First-principles data

Calculations on AgAuGa2Se4 (P2/m, No. 10) with PBEsol+D3 yield an energy of formation of -0.24 eV/atom.
Calculations on AlIrNbTi (F-43m, No. 216) with vdW-DF-C09 (remark: not the ground state) yield a volume of 15.5 Å³/atom.
With vdW-DF3-opt1, we obtain for Se2V3 (I4/mmm, No. 139) a density of states within about 0.4 eV of the Fermi level of 0.777 states/eV per atom.
In the lab, Pt (Fm-3m) shows a plasma energy of 5.1 eV, a plasma energy of 6.6 eV (300 K, infrared Drude fit) and a plasma energy of 5.15 eV (Drude fit by eye to infrared optical constants). With DFT (PBEsol), we obtain for Pt (I4/mmm, No. 139) a density of states within about 0.2 eV of the Fermi level of 1.091 states/eV per atom, a mean Fermi velocity of 6.730 10⁵ m/s, a Drude plasma energy (mean over directions) of 10.13 eV, a Drude plasma energy (in the basal plane) of 9.896 eV, a Drude plasma energy (along c) of 10.57 eV and a resistivity times mean free path, ρλ (mean over directions) of 3.821 10⁻¹⁶ Ω m².
With DFT (PBEsol), we obtain for O2S2Ti3Zr (P3m1, No. 156) an energy of formation of -1.97 eV/atom.
With HISS, we obtain for AgCdCuS3SeSn (P1, No. 1) (-3% biaxial strain in the (010) plane) a calculated band gap of 1.70 eV.
With DFT (PBEsol), we obtain for H6NiPt (R-3, No. 148) a density of states within about 0.2 eV of the Fermi level of 0.163 states/eV per atom.
Calculations on Cd2PbS2Te (P3m1, No. 156) with DFT (PBEsol) yield an energy of formation of -0.41 eV/atom.
With DFT (PBEsol), we obtain for GaLi2O4Rh (P2/m, No. 10) a volume of 9.1 Å³/atom.
Measurements on B2Nb (P6/mmm) find a = 3.089, c = 3.3 Å (ε, AlB2 type) and a density of 6.98 g/cm³ (hexagonal). With DFT (r2SCAN), we obtain for hexagonal B2Nb a lattice constant a of 3.101 Å, a lattice constant c of 3.325 Å, a density of 6.866 g/cm³, a mean distance to the nearest neighbour of 2.008 Å and a mean distance from Nb to its 12 nearest neighbours of 2.443 Å.
With DFT (r2SCAN), we obtain for Mo5V3 (P4/mmm, No. 123) (at 4 GPa) a lattice constant a of 3.067 Å, a lattice constant c of 12.26 Å, a density of 9.111 g/cm³, a mean distance to the nearest neighbour of 2.649 Å, a shortest distance from Mo to its first shell of neighbours of 2.641 Å and a longest distance from Mo to its first shell of neighbours of 2.671 Å.
With DFT (LDA), we obtain for Au4InSn (Cmmm, No. 65) (remark: doubtful: it relaxed to a cell whose proportions differ from the given one's by over 8%) a volume of 18.6 Å³/atom.
Calculations on GeSb2Sc2Te7 (P-3m1, No. 164) with r²SCAN+rVV10 yield a lowest optical phonon at the zone centre (negative if imaginary) of 14.15 cm⁻¹.
Calculations on hexagonal-diamond Ge (P6_3/mmc, No. 194) (-1.2% biaxial strain in the (11-20) plane) with DFT (PBEsol) yield a lowest optical phonon at the zone centre (negative if imaginary) of 46.42 cm⁻¹.
Calculations on GeSbSe3 (R-3, No. 148) with DFT (LDA) (remark: without LO-TO splitting) yield a top optical phonon of 314 cm-1.
With rVV10, we obtain for Br6Ge2Pb (C2/m, No. 12) a mean electron mass of 0.38 m_e.
Calculations on GeHfS (P4/nmm, No. 129) with DFT (PBEsol) (remark: doubtful) yield a density of states within about 0.4 eV of the Fermi level of 0.125 states/eV per atom.
With MGGAC, we obtain for Br2Cs2I4NaRh (C2/m, No. 12) (remark: doubtful) a hole mass (harmonic mean over directions) of 1.405 m_e.
With BLYP, we obtain for C2MoTi (R3m, No. 160) a volume of 10.7 Å³/atom.
With DFT (PBEsol), we obtain for Na2O6SeSi (R3, No. 146) a bulk modulus of 102 GPa.
With HISS, we obtain for Zr2Si (I4/mcm) a density of states within about 0.2 eV of the Fermi level of 0.356 states/eV per atom.
With DFT (PBEsol), we obtain for SrB2SiS6 (P1) (on the lattice of BaB2SiS6) a lowest optical phonon at the zone centre (negative if imaginary) of 68.65 cm⁻¹, a mean electronic relative permittivity of 6.049 and a long-wavelength refractive index (mean over directions) of 2.459.
Calculations on Cu5Os (Cmmm, No. 65) with hybrid DFT (HSE06) (remark: without LO-TO splitting) yield a top optical phonon of 235 cm-1.
With r²SCAN+D3(BJ), we obtain for CsRbAu2 (P4/mmm) a mean electron mass of 0.25 m_e.